Calculated properties

According to GW (G₀W₀@PBE), tetragonal rubidium silver bromide (Rb2AgBr7) (I4/mmm) has a calculated smallest valence-to-conduction band gap at the same k-point of 1.683 eV. At the r2SCAN0 level, tetragonal tantalum oxide (Ta2O5) (I4/mmm) shows a calculated smallest valence-to-conduction band gap at the same k-point of 4.080 eV. Experimentally, Ta2O5 (Amm2) has a band gap of 4.0 eV (powder, diffuse reflectance).